We ran DFT (PBEsol) on Sc2Ge in P63/mmc (remark: without LO-TO splitting) and found that its highest zone-center phonon is 270 cm-1. We ran TPSS on MgAgSn in F-43m (remark: without LO-TO splitting) and found that its highest zone-center phonon is 193 cm-1. Experimentally, NaCl (Fm-3m) has a highest zone-centre phonon of 164 cm⁻¹ (film, far-infrared transmission). When halite (table salt) (+1.5% biaxial strain in the (001) plane) is calculated with SevenNet-0+D3(BJ) (machine-learned potential) (remark: without LO-TO splitting), the highest zone-center phonon is 182 cm-1. When hexagonal lithium copper phosphide Li₂CuP in P6₃/mmc, hexagonal is calculated with PET-OMAD-S (machine-learned potential) (remark: without LO-TO splitting), the highest zone-center phonon is 438 cm-1. We ran DFT-LDA on cubic Ru-Cu-Al compound RuCuAl in F4̄3m, cubic (remark: without LO-TO splitting) and found that its highest zone-center phonon is 294 cm-1. We ran DFT (PBEsol) on NbCu in P63/mmc (remark: without LO-TO splitting) and found that its highest zone-center phonon is 336 cm-1. When rhombohedral Sr₂AsBr in R3̄m, rhombohedral is calculated with PET-MAD-S 1.6 (machine-learned potential) (remark: without LO-TO splitting), the highest zone-center phonon is 162 cm-1. We ran DFT (PBEsol) on L12 trinickel silicide (remark: without LO-TO splitting) and found that its highest zone-center phonon is 337 cm-1. As measured, CeO2 (fluorite, Fm-3m) at ambient pressure has a highest zone-centre phonon of 465 cm⁻¹. When cubic cerium dioxide (at 5 GPa) is calculated with DFT (PBEsol) (remark: without LO-TO splitting), the highest zone-center phonon is 452 cm-1. We ran MACE-MPA-0 (machine-learned potential) on Pt2CuAg in P4/mmm (remark: without LO-TO splitting) and found that its highest zone-center phonon is 181 cm-1. When NiSi2 in Fm-3m (at 6 GPa) is calculated with DFT (PBE) (remark: without LO-TO splitting), the highest zone-center phonon is 341 cm-1. We ran DFT (PBEsol) on trigonal titanium molybdenum carbide TiMoC in P3m1, trigonal (remark: without LO-TO splitting) and found that its highest zone-center phonon is 674 cm-1.